Simulation summary

BLYP run on YPd2Sb, (11-20) film, ≈11-Å-thick layer with the outermost Pd substituted by Au, indices in the ordered crystal's lattice basis finished: density of states within about 0.2 eV of the Fermi level = 0.522 states/eV per atom
PBEsol+DMFT run on Ca2Cu3NiAs4 (P-4m2), substitutional Au impurity at the Cu site (4-fold site), 1/12 substitution finished: largest lasting moment of a d shell in the paramagnet = 0.177 μB, largest instantaneous moment of a d shell = 0.983 μB
PBEsol run on TlHSnF6 (P1) finished: lattice constant a = 4.849 Å, lattice constant b = 5.475 Å, lattice constant c = 5.901 Å
r2SCAN run on Ta2Si (I4/mcm), substitutional Ti impurity at the Si site, 1/8 substitution finished: density of states within about 0.4 eV of the Fermi level = 0.673 states/eV per atom
PET-OMat-S (machine-learned potential) run on HfTaMnAu9 (I4/mmm) finished: volume = 18.1 Å³ per atom
BEEF-vdW run on SrMgAgSn2 (100) surface (I-4m2), d_slab = 13.8 Å finished: work function = 3.73 eV
rSCAN run on IrRhP4 (Pc) finished: hole mass (harmonic mean over directions) = 0.337 m_e
MS1 run on CaMgYZn (110) surface (F-43m), d_slab = 7.8 Å (remark: doubtful: it includes the strain energy of another functional's geometry) finished: surface energy = 0.83 J/m²
r2SCAN+D3(BJ) run on Nb2CSe2 (C2/m) finished: lattice constant a = 5.753 Å, lattice constant b = 3.322 Å, lattice constant c = 9.258 Å, density = 6.827 g/cm³, mean distance to the nearest neighbour = 2.391 Å, mean distance from Nb to its 3 nearest neighbours = 2.241 Å
HLE16 run on HgCoC4N4Se4 (P1) (remark: doubtful) finished: calculated widest gap near the Fermi level = 1.307 eV
r2SCAN+SOC run on BaMgAu (P4/nmm), (100) surface, 13.4 Å film finished: surface energy = 0.65 J/m²
AM05 run on Zr3TiO8 (P-43m) finished: calculated widest gap near the Fermi level = 3.458 eV, calculated gap between filled and empty levels = 3.458 eV
r2SCAN run on Pt3CuAl8 (C2/m), substitutional Pb impurity at the Pt site (site 2 of 2), 1/9 substitution finished: density of states within about 0.4 eV of the Fermi level = 0.337 states/eV per atom
BLYP run on Sn2Sb2Te5 (Cm), neutral Sb vacancy (site 1 of 2), 36-atom cell, from the pure elements (remark: doubtful: it includes the strain energy of another functional's geometry) finished: formation energy = -0.14 eV
HSEsol run on MnFe4 (Fmmm) finished: calculated band gap = 0.00 eV
r2SCAN run on β-Lu2Si2O7 finished: lattice constant a = 6.769 Å, lattice constant b = 8.855 Å, lattice constant c = 4.734 Å, density = 6.201 g/cm³, mean distance to the nearest neighbour = 1.734 Å, β of the conventional cell = 102.0 ° [expt.: a = 6.762, b = 8.835, c = 4.711 Å (293 K, X-ray diffraction, on the paper's own axes), density = 6.1 g/cm³ (type C (monoclinic), powder, X-ray density)]
HSE06 run on BaSn2Te3 (P-1), (010) surface, 20.9 Å film finished: calculated smallest direct gap = 0.906 eV
HISS run on SrBiSe2F, substitutional Si impurity at the Bi site in a sheet, 1/4 substitution (remark: doubtful) finished: work function = 4.69 eV
r2SCAN run on Y2Ir3Rh (R-3m), neutral Y-on-Rh antisite, 24-atom supercell finished: density of states within about 0.4 eV of the Fermi level = 0.748 states/eV per atom
LDA run on AgAlS2 (P3m1), substitutional W impurity at the Ag site, 1/9 substitution finished: net spin moment of the cell = 2.927 μB, largest spin moment on one atom = 1.598 μB
LAK run on KNaGe2As2 (11-20) surface (P3m1), d_slab = 7.6 Å (remark: doubtful: it includes the strain energy of another functional's geometry) finished: surface energy = 0.48 J/m²
HSEsol run on SrGa5 (11-20) surface (P6/mmm), d_slab = 11.4 Å (remark: doubtful: it includes the strain energy of another functional's geometry) finished: surface energy = 0.74 J/m²
SOGGA11 run on Ba3LiZn2Cd3Ga6 (C2) (remark: doubtful: it includes the strain energy of another functional's geometry) finished: formation energy = -0.34 eV per atom
LDA run on Si2CGe (Fmm2) (remark: doubtful: it includes the strain energy of another functional's geometry) finished: formation energy = 0.38 eV per atom